Computed values

InNbO4 (indium niobate) (P-4m2) / PBEsol / V/N 11.2 A^3/atom [lab value: InNbO4 (P2/c): volume = 11.96 Å³/atom (diffraction)]
C49 titanium disilicide (Cmcm), under biaxial strain of +0.5% in the (010) plane / PBE / V/N 14.4 A^3/atom [lab value: unstrained TiSi2 (Fddd): volume = 14.14 Å³/atom (diffraction)]
diamond cubic silicon (Fd-3m) / MACE-MPA-0 (machine-learned potential) / V/N 20.4 A^3/atom [lab value: volume = 20.02 Å³/atom (298 K, diffraction)]
Pb2SSe (R-3m), P = 1.5 GPa / LAK / V/N 28.8 A^3/atom
Ag2Mg2CS (P4mm) / WC / V/N 17.6 A^3/atom
KLaZr2O6 (Pmma), under biaxial strain of +1.5% in the (001) plane / CHGNet 0.3.0 (machine-learned potential) / V/N 14.7 A^3/atom
ZnSn2GeO4 (Cm) / rev-vdW-DF2 / V/N 16.5 A^3/atom
antifluorite Mg2Ge (Fm-3m), at 1 GPa / PET-OMAD-S (machine-learned potential) / V/N 21.0 A^3/atom